{"formula": "trigonal magnesium germanium nitride", "sg": "P3m1", "xc": "MACE-MPA-0 (machine-learned potential)", "shear modulus (Hill average) [GPa]": 67.70, "Young's modulus (Hill average) [GPa]": 172.9, "elastic constant C11 [GPa]": 227.2, "elastic constant C12 [GPa]": 83.31, "elastic constant C13 [GPa]": 68.95, "elastic constant C33 [GPa]": 266.5}
{"formula": "monoclinic ZnMnSb2O7", "sg": "C2", "case": "+1.6% uniaxial strain along [010], other dimensions held", "xc": "DFT (r2SCAN)", "magnetic moment [μB per atom]": 0.45}
{"formula": "L10 iron palladium", "sg": "P4/mmm", "case": "spins alternating (110) planes", "xc": "DFT (PBEsol)", "largest spin moment on one atom [μB]": 2.743, "energy relative to the ferromagnetic start [meV per Fe atom]": 309.3, "lab value": "FePd (P4/mmm): ordered moment = 3.01 μB (for Fe, extrapolated from room temperature to 0 K, by neutron diffraction)"}
{"formula": "orthorhombic InPd5", "sg": "Pmm2", "xc": "DFT (LDA)", "remark": "doubtful", "density of states within about 0.4 eV of the Fermi level [states/eV per atom]": 0.951}
{"formula": "rhombohedral Sn2ZnMgO6", "sg": "R3", "xc": "DFT (PBEsol)", "elastic constant C13 [GPa]": 89.65, "elastic constant C33 [GPa]": 219.1, "elastic constant C44 [GPa]": 49.41, "Poisson's ratio (Hill average)": 0.320, "longitudinal speed of sound in a polycrystal [km/s]": 6.240, "transverse speed of sound in a polycrystal [km/s]": 3.208}
{"formula": "rhombohedral VTiO3", "sg": "R3c", "xc": "DFT (LDA)", "remark": "doubtful: it includes the strain energy of another functional's geometry", "formation energy [eV per atom]": -2.96}
{"formula": "orthorhombic titanium monosilicide", "sg": "Cmmm", "case": "-2% uniaxial strain along [001]", "xc": "DFT (PBEsol)", "volume [Å³ per atom]": 14.0}
{"formula": "orthorhombic NbTiSi4", "sg": "F222", "case": "+1.6% uniaxial strain along [100]", "xc": "DFT (PBE)", "calculated band gap [eV]": 0.00}
{"formula": "orthorhombic AlGaInAs3", "sg": "Imm2", "xc": "PW91", "hole mass (harmonic mean over directions) [m_e]": 0.094}
{"formula": "rhombohedral Al2InScO6", "sg": "R3", "case": "-2% biaxial strain in the (11-20) plane", "xc": "MACE-MPA-0 (machine-learned potential)", "lowest optical phonon at the zone centre (negative if imaginary) [cm⁻¹]": 164.1}
{"formula": "hexagonal Mg2SbBr", "sg": "P-6m2", "xc": "DFT (PBEsol)", "formation energy [eV per atom]": -0.69}
{"formula": "Ge2S3Se", "case": "sheet, on the lattice of Sn2S3Se", "xc": "hybrid DFT (HSE06)", "remark": "doubtful", "ionization energy [eV]": 6.93}
{"formula": "orthorhombic Zr4Fe4Ge7", "sg": "Fmmm", "xc": "DFT (PBE)", "lattice constant a [Å]": 5.173, "lattice constant b [Å]": 19.02, "lattice constant c [Å]": 19.02}
{"formula": "tetragonal MoWO6", "sg": "P4/mmm", "xc": "DFT (LDA)", "remark": "without LO-TO splitting", "highest zone-center phonon [cm⁻¹]": 967}
{"formula": "orthorhombic potassium tetrathioantimonate", "case": "-1% biaxial strain in the (001) plane", "xc": "DFT (LDA)", "calculated band gap [eV]": 1.92}
{"formula": "Al3Ga3N4As2", "sg": "P3m1", "xc": "DFT (PBEsol)", "density of states within about 0.4 eV of the Fermi level [states/eV per atom]": 0.148}
{"formula": "cubic PbHfCaSrO6", "sg": "F-43m", "xc": "DFT (r2SCAN)", "formation energy [eV per atom]": -2.71}
{"formula": "orthorhombic Ru3VZr2Si3", "sg": "Amm2", "case": "+3.6% shear strain between [100] and [010]", "xc": "PET-OMat-S (machine-learned potential)", "energy relative to the unstrained cell [meV/atom]": 7.075, "shear stress [GPa]": 4.119}
{"formula": "rhombohedral Al2Sc2BN5", "sg": "R3m", "xc": "vdW-DF-cx", "remark": "doubtful: it includes the strain energy of another functional's geometry", "formation energy [eV per atom]": -1.43}
{"formula": "LiNbO3-type nickel titanium trioxide", "case": "-2% biaxial strain in the (0001) plane", "xc": "DFT (PBE)", "calculated smallest direct gap [eV]": 1.187}
{"formula": "PbSbS2Br", "sg": "C2/m", "xc": "DFT (PBEsol)", "lattice constant a [Å]": 13.70, "lattice constant b [Å]": 3.979, "lattice constant c [Å]": 10.12, "density [g/cm³]": 5.696, "mean distance to the nearest neighbour [Å]": 2.717, "β of the conventional cell [°]": 90.94}
{"formula": "SnHf2S6", "case": "2D form", "xc": "DFT (PBEsol)", "ionization energy [eV]": 6.52}
{"formula": "PbGe2SiO8", "sg": "Pmmm", "xc": "DFT (PBE)", "volume [Å³ per atom]": 10.6}
{"formula": "tetragonal MnCuNa2F6", "sg": "P4mm", "xc": "DFT (r2SCAN)", "largest spin moment on one atom [μB]": 4.500}
{"formula": "rhombohedral In2B3PSb4", "sg": "R3m", "xc": "DFT (PBE)", "volume [Å³ per atom]": 22.3}
{"formula": "tetragonal AlZnPt6", "sg": "P4/mmm", "case": "on the lattice of Pt6ZnSn", "xc": "DFT (PBE)", "density of states within about 0.2 eV of the Fermi level [states/eV per atom]": 0.839}
{"formula": "monoclinic GaInO3", "sg": "Cm", "case": "-1% uniaxial strain along [010]", "xc": "DFT (r2SCAN)", "hole mass (harmonic mean over directions) [m_e]": 1.737}
{"formula": "rhombohedral Zn2Co5Nd2", "sg": "R-3m", "xc": "DFT (PBE)", "volume [Å³ per atom]": 15.7}
{"formula": "orthorhombic Ni2Pt3Co3", "sg": "Pmm2", "xc": "DFT (PBEsol)", "magnetic moment [μB per atom]": 0.95}
{"formula": "pretulite (scandium(III) phosphate)", "case": "-1% biaxial strain in the (001) plane", "xc": "MACE-MPA-0 (machine-learned potential)", "volume [Å³ per atom]": 10.8, "lab value": "unstrained ScPO4 (I41/amd): volume = 10.50 Å³/atom (diffraction)"}
{"formula": "monoclinic ZnTl2SiS4", "sg": "C2/m", "xc": "DFT (PBE)", "density [g/cm³]": 5.528, "mean distance to the nearest neighbour [Å]": 2.505, "lattice constant a [Å]": 17.36, "lattice constant b [Å]": 3.543, "lattice constant c [Å]": 6.217, "β of the conventional cell [°]": 97.98}
{"formula": "rhombohedral GaScMgO4", "sg": "R3m", "case": "-1.6% biaxial strain in the (0001) plane", "xc": "DFT (PBEsol)", "electron effective mass [electron masses]": 0.41}